Calculations on RhPdB (rhodium palladium boride) (space group Fdd2) with r2SCAN+rVV10 yield a G-modulus of 68 GPa and an elastic modulus of 188 GPa. With r2SCAN+rVV10, we obtain for Li4Mg (space group R-3m) a G-modulus of 9 GPa and an elastic modulus of 23 GPa. Experimentally, Li4Mg (alloy, Im-3m) has a shear modulus of 6.6 GPa (298 K, Hill average of elastic constants measured by nanoindentation) and a Young's modulus of 17.8 GPa (298 K, Hill average of elastic constants measured by nanoindentation). With r2SCAN, we obtain for Cu$_3$AsTe$_4$ (space group I$\bar{4}$2m) a G-modulus of 22 GPa and an elastic modulus of 58 GPa. With PBEsol, we obtain for garnet-type Li$_3$Nd$_3$Te$_2$O$_{12}$ a G-modulus of 66 GPa and an elastic modulus of 168 GPa. With r2SCAN, we obtain for Sn$_2$Te$_3$O$_8$ (space group Cmcm) a G-modulus of 16 GPa and an elastic modulus of 41 GPa. Calculations on NiSnS (nickel tin sulfide) (space group Pca2$_1$) with r2SCAN+rVV10 yield a G-modulus of 67 GPa and an elastic modulus of 167 GPa. With r2SCAN, we obtain for TmPt3 (space group Pm-3m) a G-modulus of 85 GPa and an elastic modulus of 223 GPa. With PBEsol, we obtain for Ca$_4$Zn$_3$Si (calcium zinc silicide) (space group Pmm2) a G-modulus of 23 GPa and an elastic modulus of 57 GPa.